formula  space group  case  method  remark  result  observed
Mg<sub>3</sub>Zr  P4/mmm  -  PBEsol  -  volume 21.8 A^3/atom  -
MgGa<sub>2</sub>  P-62m  -  LDA  -  N(E) within ~0.2 eV of E<sub>F</sub> 0.384 states/eV per atom  -
NiLa<sub>3</sub>O  Pm-3m  -  PBEsol  without LO-TO splitting  highest phonon wavenumber at q = 0 (without LO–TO splitting) 412 cm^-1  -
MnSnS<sub>4</sub>  P2/m  under +3% shear between [010] and [001]  r2SCAN+rVV10  -  lowest q = 0 optical phonon frequency ν<sub>opt</sub> (minus sign if imaginary) 105.3 cm^-1  -
CaMg<sub>2</sub>P<sub>2</sub>  P-3m1  uniaxial [0001] strain of -3.6%  PBEsol  -  lowest q = 0 optical phonon frequency ν<sub>opt</sub> (minus sign if imaginary) 169.3 cm^-1; direction-averaged lattice contribution to the thermal conductivity at room temperature 9.021 W/(m K); lattice contribution to the thermal conductivity normal to the c axis at room temperature 8.896 W/(m K); c-axis κ<sub>lat</sub> at room temperature 9.271 W/(m K); isotopically pure lattice thermal conductivity κ<sub>pure</sub> at room temperature, averaged over x, y and z 9.251 W/(m K)  -
In3Al2AsSb4  R3m  -  AM05  -  volume 31.4 A^3/atom  -
Li3ScBi2  P-3m1  on the lattice of Li3TbBi2  PBEsol+SOC  -  calculated band gap E<sub>g</sub> 0.00 eV  -
ordered Cd<sub>0.25</sub>Hg<sub>0.25</sub>Zn<sub>0.5</sub>S  I-4  -  LDA  without LO-TO splitting  highest phonon wavenumber at q = 0 (without LO–TO splitting) 335 cm^-1  -
cubic ZnTe  -  uniaxial [001] strain of +1.2%  PBEsol  -  volume 28.0 A^3/atom  unstrained ZnTe (F-43m): volume = 28.08 Å³/atom (diffraction)
HfZr<sub>2</sub>WN<sub>4</sub>  P2/m  -  LDA  doubtful: it includes the strain energy of another functional's geometry  formation energy -1.72 eV/atom  -
Sr3Sn2O7  Cmmm  -  AK13  -  average high-frequency dielectric constant 3.559; directionally averaged long-wavelength refractive index 1.887  -
CsRb<sub>2</sub>SbF<sub>6</sub>  R3  -  r2SCAN  -  calculated smallest valence-to-conduction band gap at the same k-point 4.940 eV  -
Hf<sub>2</sub>SnS<sub>4</sub>Se<sub>2</sub>  P-3m1  -  rVV10  -  volume 24.3 A^3/atom  -
TiIr<sub>2</sub>Ga  I4/mmm  -  r2SCAN  -  N(E) within ~0.2 eV of E<sub>F</sub> 0.238 states/eV per atom; mean carrier speed at the Fermi energy 7.728 10⁵ m/s  -
Ca<sub>2</sub>Li<sub>3</sub>  P-3m1  -  HISS  without LO-TO splitting  highest phonon wavenumber at q = 0 (without LO–TO splitting) 383 cm^-1  -
Fe7Pd  R-3m  -  SevenNet-l3i5 (machine-learned potential)  without LO-TO splitting  highest phonon wavenumber at q = 0 (without LO–TO splitting) 289 cm^-1  -